DFT results

When rhombohedral cesium tribromogermanate in R3m is calculated with DFT-PBEsol, the mean atomic volume is 33 Å3/atom.
When monoclinic NbWMo2 in Pm (+1.5% biaxial strain in the (001) plane) is calculated with DFT-PBE, the mean atomic volume is 17 Å3/atom.
When La3Ti2N3O4 in I-4m2 (-1.5% uniaxial strain along [001]) is calculated with PET-OMAD-S+D3(BJ) (machine-learned potential), the mean atomic volume is 13 Å3/atom.
We ran DFT (LDA) on tetragonal Ge2SeTe in P4/mmm (at 1.5 GPa) and found that its mean atomic volume is 23 Å3/atom.
Experimentally, SiC (27-layer polytype, R3m) has a volume of 10.34 Å³/atom (diffraction). When SiC in Cm is calculated with PET-OMat-S (machine-learned potential), the mean atomic volume is 11 Å3/atom.
We ran PET-OMAD-S (machine-learned potential) on In3NPAs in P3m1 and found that its mean atomic volume is 23 Å3/atom.
We ran PBE+D3(BJ) on alpha-platinic oxide in P-3m1 and found that its mean atomic volume is 12 Å3/atom.
When trigonal CdZn5O6 in P3m1 (-1% biaxial strain in the (0001) plane) is calculated with DFT-PBE, the mean atomic volume is 13 Å3/atom.